Simulation summary

## Al3 As1 In1 P2 Sb1 [#25]
GFN1-xTB (tight binding) results
V/N: 23.2 Å3/atom

## WMoS2Se2 [Pm]
PBE+D3(BJ) results
V/N: 18.6 Å3/atom

## AuPdSn2 [P-3m1]
GGA-PBE results
V/N: 22.0 Å3/atom

## Mo1 S1 Te1 [#160]
SevenNet-l3i5+D3(BJ) (machine-learned potential) results
V/N: 20.3 Å3/atom

## Au2 Sn1 Te3 [#44]
GGA-PBEsol results
V/N: 31.9 Å3/atom

## Ga1 In2 N6 Sc3 [#12]
r²SCAN results
V/N: 11.5 Å3/atom

## NiAs-type ZrTe
MACE-MPA-0 (machine-learned potential) results
V/N: 24.0 Å3/atom
experimental value: volume = 22.49 Å³/atom (diffraction)

## ordered Si2.5Ge0.5N4 [#166]
GGA-PBE results
V/N: 8.7 Å3/atom